First-principles data

1. orthorhombic In5SbP2S3 [Pmm2, orthorhombic]: HSE06 volume 29 Å³/atom
2. LaTlI, Sr substitutional on La in a sheet, 1 of 8 replaced: HISS (remark: doubtful) calculated largest gap near EF 0.521 eV, net spin magnetization integrated over the cell 0.500 μ_B, largest on-site spin moment 0.034 μ_B
3. 3R beta-CuCNS, Sn substitutional on S, 1 of 8 replaced: HSE06 calculated largest gap near EF 1.312 eV, calculated HOMO-LUMO gap 0.000 eV; vs measured: undoped CuCNS (beta, hexagonal (rhombohedral), R3m): band gap 3.6 eV (powder, UV-visible absorption)
4. SrPdMnGe2 [I-4m2], (100) surface, 8.5 Å film: PBEsol N(E) within ~0.2 eV of EF 0.449 states/eV per atom, spin polarisation in the vicinity of the Fermi level 26.40 %, largest on-site spin moment 3.413 μ_B
5. hexagonal AgIn [P6/mmm, hexagonal]: HSE06 calculated electronic band gap 0.0 eV
6. trigonal Au2Cu4Sn3Bi3 [P3m1, trigonal], neutral missing Cu atom (site 1 of 4), supercell size: 36 atoms, reference: pure elements: PET-OMAD-S (machine-learned potential) defect formation energy 0.2 eV
7. triclinic MgPbTeSe [P-1, triclinic]: HSE06 reciprocal of the direction-averaged inverse hole effective mass 0.573 mₑ
8. tetragonal Pd2AuSn [P4/mmm, tetragonal], Cd substitutional on Sn, 1 of 8 replaced: HSE03 N(E) within ~0.4 eV of EF 0.374 states/eV per atom
9. tetragonal TaWMoSi6 [I4mm, tetragonal]: r2SCAN+SOC N(E) within ~0.4 eV of EF 0.192 states/eV per atom
10. wakefieldite (yttrium vanadate), Sc substitutional on Y, 1 of 6 replaced: HSE06 substitution energy E_sub 1.2 eV
11. rhombohedral Zr3O [R-3c, rhombohedral]: r2SCAN+SOC N(E) within ~0.4 eV of EF 0.523 states/eV per atom
12. rhombohedral BaB2GeO6 [R-3, rhombohedral], Al substitutional on Ge, 1 of 7 replaced: HISS calculated largest gap near EF 6.227 eV, calculated HOMO-LUMO gap 0.492 eV, net spin magnetization integrated over the cell 1 μ_B, largest on-site spin moment 0.105 μ_B
13. Sc3Te2Se2 [P-1], Ga substituting for Sc (next to 3 Se and 3 Te), 1 in 12: PBEsol N(E) within ~0.4 eV of EF 0.315 states/eV per atom
14. Ba2MgH6 [Fm-3m], (111) surface, 13.8 Å film: r2SCAN calculated direct band gap 3.219 eV
15. MgCd5SeTe5 [Pm], As substituting for Te (site 1 of 5), 1 in 10: HSE06 (remark: doubtful: the run may have ended in a false, metastable or unconverged electronic or spin state) substitution energy E_sub 1.9 eV
16. tetragonal YNbSi(100) surface [I4/mmm, tetragonal], 7.9 Å thick layer: HISS (remark: doubtful: it includes the strain energy of another functional's geometry) surface energy γ 2.0 J m-2
17. CuSiF6 [P-1], O substituting for F (site 1 of 3), 4.17% O: HSE06 calculated largest gap near EF 3.805 eV, calculated HOMO-LUMO gap 3.805 eV, net spin magnetization integrated over the cell 5 μ_B, largest on-site spin moment 0.875 μ_B
18. Föppl-structure dilithium peroxide, Mg substitutional on Li (site 2 of 2), 1 of 16 replaced: LDA net spin magnetization integrated over the cell 1 μ_B, largest on-site spin moment 0.133 μ_B
19. monoclinic ScIn3Ga2Al4N10 [C2, monoclinic]: HSE06 calculated electronic band gap 2.8 eV
20. monoclinic PtPd3Ni4Si8 [Pm, monoclinic], neutral missing Pd atom (site 1 of 3), supercell size: 32 atoms, reference: pure elements: PBEsol defect formation energy 2.5 eV
21. trigonal CdZn2S3 [P31m, trigonal], Se substitutional on S (next to 2 Cd and 2 Zn), 1 of 18 replaced: HSE06 calculated largest gap near EF 2.764 eV, calculated HOMO-LUMO gap 2.764 eV
22. trigonal Mn2Ga2Sn [P-3m1, trigonal]: PBEsol+SOC N(E) within ~0.2 eV of EF 0.551 states/eV per atom, largest on-site spin moment 2.195 μ_B, maximum absolute site-resolved orbital moment m_orb 0.035 μ_B
23. HfTa5Mo4 [P4/mmm], (101) surface, 6.3 Å film: HISS calculated electronic band gap 0.0 eV
24. trigonal Au5Cu3Sn8 [P-3m1, trigonal], Bi substitutional on Sn (site 4 of 4), 1 of 24 replaced: r2SCAN substitution energy E_sub 0.3 eV
25. trigonal KNiRhCl6 [P312, trigonal], neutral Ni-on-Cl antisite defect, supercell size: 27 atoms: r2SCAN net spin magnetization integrated over the cell 6.999 μ_B, largest on-site spin moment 1.561 μ_B
26. monoclinic Ge10SiC [Cm, monoclinic], neutral native Ge interstitial, supercell size: 36 atoms: r2SCAN+SOC (remark: doubtful: the average over energy may be far from the value at the Fermi level itself, and can even change the other way) N(E) within ~0.4 eV of EF 0.058 states/eV per atom
27. Mn2FeGe, slab model of the (110) surface, t ≈ 8 Å, outermost Mn atoms replaced with V: PBEsol work function φ 4.6 eV
28. tetragonal Ni5GeS2 [I4/mmm, tetragonal], two-dimensional crystal, 1 layer thick: rVV10 ΔHf -0.3 eV per atom
29. wurtzite cadmium(II) selenide [P6_3mc, hexagonal], Be substitutional on Cd, 5.56% Be-doped: HSE12s calculated largest gap near EF 1.784 eV, calculated HOMO-LUMO gap 1.784 eV; vs measured: undoped CdSe (P63mc): band gap 1.7 eV (bulk)
30. KP2BiS6 [P21], neutral Bi vacancy, 40-atom cell: PBEsol net spin magnetization integrated over the cell 0.982 μ_B, largest on-site spin moment 0.127 μ_B
31. Sn5S8Se2 [C2/m]: HSE12+SOC (remark: doubtful) reciprocal of the direction-averaged inverse hole effective mass 0.616 mₑ
32. YAsS4 [P-1], sheet, 1 layer: rev-vdW-DF2 ionisation energy 6.8 eV